Simulation summary

| crystal | space group | system | theory | remark | volume [Å³ per atom] | observed |
|---|---|---|---|---|---|---|
| MoTa3 | Immm | at 8 GPa | rSCAN | - | 16.8 | - |
| monoclinic CdIrSr₂ | Cm | biaxially strained by +2.25% in the (001) plane | r2SCAN | - | 36.6 | - |
| rhombohedral Ag₂CdCl₆Ge | R3 | - | PBEsol | - | 23.4 | - |
| C15 Ir₂Y | - | - | r2SCAN | - | 17.9 | volume = 17.75 Å³/atom (diffraction) |
| tetragonal Ag₂Au₄CdZn | I4/mmm | - | PBEsol | - | 16.8 | - |
| CrPb2 | I4/mmm | - | PBEsol | not the ground state | 24.5 | - |
| tetragonal HfInIr₂ | I4/mmm | - | HSE06 | - | 16.8 | - |
| orthorhombic AsB₅N₃P | Imm2 | 8 GPa | PBEsol | - | 8.0 | - |
| trigonal Ge₃Si₂Sn | P3m1 | biaxially strained by -1% in the (0001) plane | MS0 | - | 23.2 | - |
| hexagonal HfTa₂ | P6/mmm | - | vdW-DF3-opt2 | - | 19.3 | - |
| orthorhombic Mg₂O₄Si | Cmc2₁ | 20 GPa | HSE06 | - | 7.9 | Mg2O4Si (Pnma) at ambient pressure: volume = 10.37 Å³/atom (298 K, diffraction) |
| NaLaS2 | R-3m | - | LDA+U | - | 23.9 | - |
| tetragonal Au₅La | P4/mmm | - | HSE06 | - | 20.6 | - |
| rutile HfO₂ | P4₂/mnm | biaxially strained by +1% in the (001) plane | PBEsol | - | 12.5 | unstrained HfO2 (P21/c): volume = 11.53 Å³/atom (diffraction) |
| orthorhombic AgBaS₂ScSe | Cmcm | 2 GPa | r2SCAN | - | 23.2 | - |
| AuAg4 | I4/m | - | mBEEF | - | 17.3 | - |
| MgIn2 | C2/c | - | PBEsol | - | 23.7 | - |
| tetragonal LaNbO₄ | I4₁/a | biaxially strained by -0.8% in the (001) plane | TM | - | 13.9 | unstrained LaNbO4 (C2/c): volume = 13.85 Å³/atom (diffraction) |
| rhombohedral HgSeTe₃Zn₃ | R3m | - | HSE06 | - | 29.0 | - |
| Na2SiSeO6 | R3 | +2.25% biaxial strain in the (11-20) plane | r2SCAN+D4 | - | 10.8 | - |
| monoclinic I₄K₂NaTl | P2/m | - | rVV10 | - | 41.1 | - |
| KZn2BSe3Cl2 | R32 | - | r2SCAN+D3(BJ)-ATM | - | 25.7 | - |
| LiF | P63/mmc | - | r2SCAN | - | 9.3 | LiF (Fm-3m): volume = 8.17 Å³/atom (diffraction) |
| orthorhombic Ag₄Al₂CuZn | Cmmm | - | r2SCAN | - | 15.4 | - |
| Cu2HgSnSTe3 | Cm | at 1.5 GPa | HSE06 | - | 27.3 | - |
| trigonal AgCuZn | P3m1 | - | LDA | - | 13.5 | - |
| rhombohedral Cd₃HgSe₄ | R3m | - | r2SCAN+rVV10 | - | 28.5 | - |
| trigonal CoGe₂Hf₂Zn | P3m1 | - | r2SCAN | - | 15.9 | - |
| Ba2MgCdAu4Zn2 | C222 | - | vdW-DF | - | 26.5 | - |
| hexagonal BrHILu | P6₃mc | - | vdW-DF | - | 25.5 | - |
| orthorhombic Cl₆NS₂Sb | Immm | - | PBEsol+D3 | - | 24.4 | volume = 26.22 Å³/atom (diffraction) |
| trigonal Br₆CsHgY | P312 | 1 GPa | PET-OMAD-S+D3(BJ) (machine-learned potential) | - | 34.1 | - |